## spinel Co₃O₄, +3% equibiaxial strain in (001)
DFT-PBE results
remark: doubtful
volume: 9 Å³/atom
measured: unstrained Co3O4 (Fd-3m): volume 9.37 Å³/atom (diffraction)

## CoNi2Cu2 (R-3m), -0.5% biaxial strain in the (10-10) plane
DFT-PBEsol results
volume: 11 Å³/atom

## V₂Ti₃CN₄ (R3m)
DFT-PBEsol results
volume: 9 Å³/atom

## Mo₄S₄SeTe₃ (Pm), -0.5% equibiaxial strain in (001)
PBE+D3(BJ) results
volume: 20 Å³/atom

## matlockite-type LaOCl, +1.5% equibiaxial strain in (100)
LAK results
volume: 21 Å³/atom
measured: unstrained LaOCl (P4/nmm): volume 19.46 Å³/atom (diffraction)

## Bi₄S₃Te₃ (Cm), +0.8% equibiaxial strain in (100)
PET-OMat-S+D3(BJ) (machine-learned potential) results
volume: 30 Å³/atom

## InP (P-6m2)
DFT-PBE results
volume: 22 Å³/atom
measured: InP (F-43m): volume 25.41 Å³/atom (diffraction)

## cubic GeS (Fm3̄m)
PW91 results
volume: 20 Å³/atom
measured: GeS (Pnma): volume 20.48 Å³/atom (diffraction)

## TiSi₂O₆ (C222), +2.4% equibiaxial strain in (100)
PET-MAD-S 1.6+D3(BJ) (machine-learned potential) results
volume: 16 Å³/atom

## trigonal YOF, +2.4% equibiaxial strain in (0001)
DFT-PBEsol results
volume: 13 Å³/atom
measured: unstrained YOF (R-3m): volume 13.10 Å³/atom (diffraction)

## NiAg₃In₈ intermetallic (C2), ε_[001] = -0.5%, uniaxial
PET-OMat-S (machine-learned potential) results
volume: 22 Å³/atom

## cubic HfSrO₃ (Pm3̄m), under 6 GPa
SevenNet-0+D3(BJ) (machine-learned potential) results
volume: 14 Å³/atom